First-principles data

Formula, Space group, System, Method, Remark, Result, observed
Nd₂BiO₂ (neodymium bismuth oxide), #64, (100) face, r2SCAN+rVV10, perhaps lowered by a distortion, surface energy 1.23 J/m2, -
CaSn₄Se₅ (calcium tin selenide), #166, -, r2SCAN+rVV10, -, volume 26.9 Å³/atom, -
ordered Mg₀.₂Zn₀.₈O, #4, -, HSE06 hybrid DFT, -, calculated least direct gap 3.06 eV, "Mg0.2Zn0.8O (alloy, Fm-3m): smallest direct gap 4.73 eV (film, abstract says band gap)"
CaZrSb (calcium zirconium antimonide), #139, (001) face, r2SCAN meta-GGA, -, surface energy 0.45 J/m2, -
ZnMgSiO₄, #62, -, r2SCAN meta-GGA, without LO-TO splitting, top optical phonon 960 cm-1, -
BiAsO₂S, #14, -, r2SCAN+D4, -, volume 18.5 Å³/atom, -
Re-Os-Ir compound Re₈OsIr, #38, -, r2SCAN meta-GGA, -, volume 14.5 Å³/atom, -
Ca₂Hf₅O₁₂ (calcium hafnium oxide), #2, -, "r2SCAN with independent particles and HSE06's gap, where absorption reaches 1 per μm", "by direct transitions alone, 0.30 eV above the indirect gap", photon energy at which absorption reaches 1 per μm 6.29 eV, -